DFT results

Sc2PdAl3 in R-3m by r2SCAN => volume per atom 17 Å³ per atom
wolframite-type MgMoO₄ by r2SCAN+U => volume per atom 11 Å³ per atom; vs expt.: MgMoO4 (C2/m): volume = 13.23 Å³/atom (293 K, diffraction)
ZrTaNi₂Be₂ in P-62m by r2SCAN => volume per atom 13 Å³ per atom
BaRu₂O₅F₂ in C2 by r2SCAN+rVV10 => volume per atom 16 Å³ per atom